crystal; symmetry; functional; remark; result; observed
KFeO2; I-4; r2SCAN+U; -; "largest atomic magnetic moment 3.70 μB; saturation magnetization 0.00 T; min(E_non-FM) − E_FM -221 meV per magnetic atom"; KFeO2 (Pbca): ordered moment 3.91 μB (for Fe, neutron powder diffraction)
NaFe5O8; C2/m; r2SCAN+U; -; "largest atomic magnetic moment 3.98 μB; saturation magnetization 0.38 T; min(E_non-FM) − E_FM -83 meV per magnetic atom"; -
FeGaO2(OH)2; Fdd2; r2SCAN+U; -; "largest atomic magnetic moment 3.95 μB; saturation magnetization 0.00 T; min(E_non-FM) − E_FM -122 meV per magnetic atom"; -
LiMnF₄; No. 14; r2SCAN+U; the magnetic order is undecided; "largest atomic magnetic moment 3.28 μB; saturation magnetization 0.71 T; min(E_non-FM) − E_FM 0.2 meV per magnetic atom"; -
Sr₄MnO₅; No. 87; r2SCAN+U; -; "largest atomic magnetic moment 4.38 μB; saturation magnetization 0.00 T; min(E_non-FM) − E_FM -6.1 meV per magnetic atom"; -
Na₄Fe₅O₁₀; No. 12; r2SCAN+U; the magnetic order is undecided; "largest atomic magnetic moment 3.98 μB; saturation magnetization 0.22 T; min(E_non-FM) − E_FM -6 meV per magnetic atom"; -
Ag₂NdO₄; No. 88; DFT (PBE); 4f moments left out; "largest atomic magnetic moment 0.14 μB; saturation magnetization 0.08 T; magnitude of the spin polarization at the Fermi level 24 %; min(E_non-FM) − E_FM 4 meV per magnetic atom"; -
Ca₂Fe₂O₇; No. 227; r2SCAN+U; -; "largest atomic magnetic moment 3.03 μB; saturation magnetization 0.57 T; magnitude of the spin polarization at the Fermi level 100 %; min(E_non-FM) − E_FM 30 meV per magnetic atom"; -
KVO₂(OH); No. 6; r2SCAN+rVV10; -; "largest atomic magnetic moment 0.84 μB; saturation magnetization 0.00 T; magnitude of the spin polarization at the Fermi level 0.0 %; min(E_non-FM) − E_FM -14 meV per magnetic atom"; -
CsOs(PO4)2; P-3; r2SCAN meta-GGA; -; "largest atomic magnetic moment 1.33 μB; saturation magnetization 0.00 T; min(E_non-FM) − E_FM -30 meV per magnetic atom"; -
manganic oxide; No. 43; r2SCAN+U; -; "largest atomic magnetic moment 3.36 μB; saturation magnetization 1.84 T; min(E_non-FM) − E_FM 14 meV per magnetic atom"; Mn2O3 (Pbca): ordered moment 3.1 μB (for Mn, 2 K, neutron powder diffraction)
Ba₃Ni₂O₄(PO₄)₂; No. 166; r2SCAN+U; the magnetic order is undecided; "largest atomic magnetic moment 0.89 μB; saturation magnetization 0.00 T; magnitude of the spin polarization at the Fermi level 81 %; min(E_non-FM) − E_FM -40 meV per magnetic atom"; -